{"compound": "LuPb2", "space_group": "I4/mmm", "method": "LDA (VWN)", "calculated band gap [eV]": 0.0}
{"compound": "InSbGeTe4", "space_group": "R3m", "system": "ultrathin sheet, 1 layer", "method": "HSE06", "calculated band gap [eV]": 0.7}
{"compound": "PtAu3", "system": "(110)-oriented film, about 8 Å thick ({100} on the underlying cubic axes), with Ag for the outermost Au", "method": "MS-B86bl", "calculated band gap [eV]": 0.0}
{"compound": "BaPbSr2Hf2S8", "space_group": "Amm2", "method": "LDA", "calculated band gap [eV]": 0.7}
{"compound": "Sc2FeCo3", "space_group": "P6_3/mmc", "method": "PBEsol", "calculated band gap [eV]": 0.0}
{"compound": "NbWSe4", "space_group": "Cm", "method": "rMGGAC", "calculated band gap [eV]": 0.0}
{"compound": "potassium metatantalate(110) surface", "space_group": "C2/c", "system": "7.8 Å film", "method": "PBEsol", "calculated band gap [eV]": 3.4, "experiment": "bulk KTaO3 (perovskite, Pm-3m): band gap 3.5 eV"}
{"compound": "TiRu2Ni3Al4", "system": "(110)-oriented film, about 8 Å thick, with Ag for the outermost Al", "method": "HSE12s", "calculated band gap [eV]": 0.0}
{"compound": "Sc4Ir2In", "space_group": "C2/m", "method": "r2SCAN", "calculated band gap [eV]": 0.0}
{"compound": "K2Sn3Te5(100) surface", "space_group": "C2/m", "system": "13.6 Å film", "method": "LDA", "calculated band gap [eV]": 0.3}
{"compound": "Pt2Cu3Al2", "space_group": "R3m", "method": "PBEsol", "calculated band gap [eV]": 0.0}
{"compound": "Ag4Si2SeSTe4", "space_group": "Cm", "method": "LDA", "calculated band gap [eV]": 0.4}
{"compound": "SrMg2Ag4(100) surface", "space_group": "I4/mmm", "system": "14.3 Å film", "method": "BLYP", "calculated band gap [eV]": 0.0}
{"compound": "Fe2Co4InGa", "space_group": "P4/mmm", "method": "OFR2", "calculated band gap [eV]": 0.0}
{"compound": "Ta6Ru5Rh", "system": "(100) film, about 12 Å thick ({110} on the underlying tetragonal axes), with Mn for the outermost Ru", "method": "HSE06", "calculated band gap [eV]": 0.0}
{"compound": "Ca2CrN3", "space_group": "P-1", "method": "HSE06", "calculated band gap [eV]": 2.1}
{"compound": "LaAuSn", "space_group": "F-43m", "method": "HSE06", "calculated band gap [eV]": 0.3}
{"compound": "LuOH", "space_group": "R-3m", "method": "HSE06", "calculated band gap [eV]": 4.0}
{"compound": "Zr4CuAu3AlGa3", "space_group": "R3m", "method": "HSE06", "calculated band gap [eV]": 0.3}
{"compound": "WMoCrC3(11-20) surface", "space_group": "P3m1", "system": "7.1 Å film", "method": "HSE06", "calculated band gap [eV]": 0.0}
{"compound": "CaIrSn", "space_group": "P-62m", "system": "(10-10) surface, 12.4 Å film", "method": "MS0", "calculated band gap [eV]": 0.0}
{"compound": "Ti8AgAuGa6", "space_group": "I4/mmm", "method": "PBEsol", "calculated band gap [eV]": 0.0}
{"compound": "TaWSi(010) surface", "space_group": "Ima2", "system": "12.0 Å film", "method": "r2SCAN+rVV10", "calculated band gap [eV]": 0.0}
{"compound": "copper cadmium germanium sulfide(100) surface", "space_group": "I-42m", "system": "10.9 Å film", "method": "HSE06", "calculated band gap [eV]": 1.7, "experiment": "bulk Cu2CdGeS4 (orthorhombic, Pmn21): band gap 2.05 eV"}
{"compound": "beta-MoNi4(100) surface", "system": "11.3 Å film", "method": "r2SCAN", "calculated band gap [eV]": 0.0, "experiment": "bulk MoNi4 (I4/m): band gap 0 eV (metallic, no gap)"}
{"compound": "GaBiS2", "space_group": "R-3m", "method": "HSE06", "calculated band gap [eV]": 0.0}
{"compound": "MgCd2Se3(100) surface", "space_group": "C2/m", "system": "11.8 Å film", "method": "LDA", "calculated band gap [eV]": 0.6}
{"compound": "CaPdBi", "system": "(100)-oriented film, about 11 Å thick (on the ordered crystal's own axes), with Zn for the outermost Bi", "method": "PBEsol", "calculated band gap [eV]": 0.0}
{"compound": "Au2Cu3", "system": "(001)-oriented film, about 15 Å thick, with Pd for the outermost Au", "method": "r2SCAN", "calculated band gap [eV]": 0.0}
{"compound": "PbSnSTe", "space_group": "P21/m", "system": "(110) surface, 11.0 Å film", "method": "HSE06", "calculated band gap [eV]": 1.4}
{"compound": "Rb2MgCl2I2(100) surface", "space_group": "I4/mmm", "system": "7.6 Å film", "method": "HISS+SOC", "calculated band gap [eV]": 4.2}
{"compound": "CaFeO2Cl", "space_group": "C2/m", "method": "HSE06", "calculated band gap [eV]": 2.8}